First-principles data

Formula & Symmetry & System & observed & Theory & Remark & Result \\
\hline
Al2WO6 & No. 136 & Mo_W, 1 in 4 & - & DFT-r2SCAN & - & cell length a 4.486 Å; c lattice constant 8.596 Å; doped-site bond distance d_avg, averaged over the 6 nearest neighbours 1.912 Å; volume change per atom -0.086 % \\
Sr2AgSn5 & No. 107 & neutral H_i, 32-atom cell & - & DFT-PBEsol & - & mean density of states in a window of roughly ±0.4 eV centred on EF 0.409 states/eV per atom \\
BaMg2Sb2 & No. 139 & neutral V_Sb, 45-atom cell, from the pure elements & - & DFT-r2SCAN & - & E_f 3.04 eV \\
AgBS2 & No. 15 & - & - & HSEsol & - & calculated bandgap 2.46 eV \\
Cd2Zn4S3Te3 & No. 156 & In_Cd (next to 3 S and 1 Te), 1 in 8 & - & r2SCAN+rVV10 & doubtful: the moment doesn't fit the electron count, so bands are partly filled on this k-mesh & total magnetic moment per cell 0.778 μ_B; maximum spin magnetic moment on a single atom 0.138 μ_B \\
rubidium cobalt trichloride & No. 194 & - & ordered moment = 3.19 μB (for Co, 1.5 K, neutron powder diffraction) & DFT-HSE06 & - & maximum spin magnetic moment on a single atom 2.664 μ_B \\
B4CO4 & I-4 & (110) surface, 16.1 Å film & - & DFT-r2SCAN & - & electron affinity χ 2.42 eV \\
(11-20)-oriented Cd2ZnSe3 surface & No. 156 & 4.2 Å film & bulk Cd2ZnSe3 (alloy, P63mc): band gap = 1.99 eV (295 K, photoluminescence) & DFT-HSE06 & - & calculated bandgap 2.93 eV \\
magnesium boron nitride & No. 194 & Pd_Mg (3-fold site), 1 in 24 & - & PET-OMat-S (machine-learned potential) & - & substitutional energy 3.49 eV \\
cubic aluminium phosphide & - & Ir_Al, 1 in 27 & - & DFT (LDA) & doubtful: it includes the strain energy of another functional's geometry & substitutional energy 2.50 eV \\
In8Sn3 & C2/m & - & - & DFT-PBEsol & - & mean density of states in a window of roughly ±0.4 eV centred on EF 0.453 states/eV per atom \\
delta′-niobium mononitride & - & Ba_Nb, 1 in 24 & - & rev-vdW-DF2 & - & mean density of states in a window of roughly ±0.4 eV centred on EF 0.255 states/eV per atom \\
silver(I) arsenate & No. 218 & - & volume = 14.31 Å³/atom (diffraction) & vdW-DF3-opt1 & - & cell volume per atom 14.4 Å3/atom \\
palladium monotelluride & No. 160 & neutral Pd_i, 30-atom cell, Te-rich & - & optB88-vdW & doubtful: it includes the strain energy of another functional's geometry & E_f 1.14 eV \\
cubic double perovskite strontium aluminum tantalate & - & Hg_Al, 1 in 4 & - & DFT-PBEsol & doubtful & total magnetic moment per cell 0.999 μ_B; maximum spin magnetic moment on a single atom 0.252 μ_B \\
TaAl2 & No. 62 & - & - & DFT-r2SCAN & - & cell length a 5.674 Å; b lattice parameter 3.826 Å; c lattice constant 8.846 Å \\
HgSnS & No. 2 & neutral Hg_Sn, 36-atom cell, from the pure elements & - & PET-OMAD-S (machine-learned potential) & - & E_f 0.90 eV \\
LiFeAl2O6 & No. 12 & - & - & DFT-HSE06 & not the ground state & cell length a 4.824 Å; b lattice parameter 8.385 Å; c lattice constant 5.410 Å; density ρ 3.475 g cm⁻³; average nearest-neighbor distance 1.882 Å; ∠(a, c) of the conventional cell 111.7 deg \\
CdSr2Ca2O5 & No. 8 & - & - & DFT-PBEsol & - & energy of mixing ΔE_mix (reference states: CdSr4O5 and CdCa4O5, both in space group C2/m) 17.36 meV per atom \\
CaMo2O4 & No. 63 & neutral V_Mo, 42-atom cell, from the pure elements & - & DFT-PBEsol & - & E_f -1.29 eV \\
AgGa2Al5 & No. 12 & neutral Ag_Al (site 4 of 4), 32-atom cell & - & DFT-PBEsol & - & mean density of states in a window of roughly ±0.4 eV centred on EF 0.356 states/eV per atom \\
Zr4InGe & No. 124 & - & - & DFT-PBEsol & - & mean density of states in a window of roughly ±0.4 eV centred on EF 0.887 states/eV per atom; Hill-averaged shear modulus GH 65.97 GPa; VRH-averaged elastic modulus E 166.0 GPa; C11 170.2 GPa; C12 85.57 GPa; C13 77.69 GPa \\
ZrInAl2 & No. 119 & neutral V_Zr, 36-atom cell & - & DFT-r2SCAN & - & mean density of states in a window of roughly ±0.4 eV centred on EF 0.360 states/eV per atom \\
MgCuP & No. 216 & - & - & N12-SX & - & electron effective mass m* 0.40 m_0 \\